DFT-LDA predicts that monoclinic Rb6ClBr5 (C2/m) ((100)-plane biaxial strain: +0.5%) has a computed direct band gap of 3.864 eV.
HSE06 hybrid DFT gives tetragonal PbGeSi14 (P-42m) a computed direct band gap of 0.539 eV.
PBE0@PBE predicts that monoclinic Si3CO8 (C2) ((001)-plane biaxial strain: -1.5%) has a computed direct band gap of 8.740 eV.
DFT (PBE) gives cubic trisilicon tetranitride ((001)-plane biaxial strain: -1%) a computed direct band gap of 3.313 eV. Experimentally, unstrained Si3N4 (cubic spinel, Fd-3m) has a band gap of 4.8 eV (powder, soft X-ray absorption and emission spectroscopy).
GW (G0W0 from PBE) gives zinc-blende ZnS (F-43m) a computed direct band gap of 3.402 eV. Measurements on it find a band gap of 3.6 eV (sphalerite).
MS2 predicts that rhombohedral SbGaS3 (R3c) (at p = 0.5 GPa) has a computed direct band gap of 1.031 eV.
DFT-LDA gives rhombohedral carbon (R-3) a computed direct band gap of 4.964 eV. In the lab, C (diamond, Fd-3m) shows a smallest direct gap of 7.3 eV (Γ25'v to Γ15c).
B3LYP predicts that B20 osmium monosilicide ((111)-plane biaxial strain: -2%) has a computed direct band gap of 1.485 eV. Experiment gives unstrained OsSi (cubic, P213) a band gap of 0.34 eV.
DFT (PBE) gives cubic AlSbO3 (Pm-3m) a computed direct band gap of 1.151 eV.
HSE06@PBE predicts that orthorhombic Sn3SO6 (Cmcm) (keeping the Pb3SO6 lattice) has a computed direct band gap of 3.729 eV.
DFT (PBEsol) predicts that alpha-caesium lead bromide (at p = 2 GPa) has a computed direct band gap of 1.356 eV.
DFT-LDA predicts that a two-dimensional crystal of gallium monosulfide (biaxial strain ε∥ = +3%) has a computed direct band gap of 1.681 eV.
HSE03 predicts that a sheet of Bi3SbSe6 has a computed direct band gap of 1.433 eV.
HSE06@PBE predicts that rhombohedral KNbS3 (R3m) (uniaxial strain ∥ [0001]: +1.5%, transverse dimensions constant) has a computed direct band gap of 2.500 eV.
rev-vdW-DF2 predicts that Zr2S3Se (P3m1) (on the lattice of Sn2S3Se) has a computed direct band gap of 1.018 eV.
DFT (PBEsol) predicts that Cs2BaPbCl6 (P4/mmm) has a computed direct band gap of 2.735 eV.